Cu2O in Pn-3m by r2SCAN+U -> mean atomic volume 13 A^3/atom; vs measured: volume 12.96 Å³/atom (diffraction)
CaFeIn in Pnma by r²SCAN -> mean atomic volume 23 A^3/atom
In2TeS5 in I-4 by r2SCAN+rVV10 -> mean atomic volume 25 A^3/atom
tetragonal La₂ZnNiS₅ in I4/mmm by r2SCAN+rVV10 -> mean atomic volume 20 A^3/atom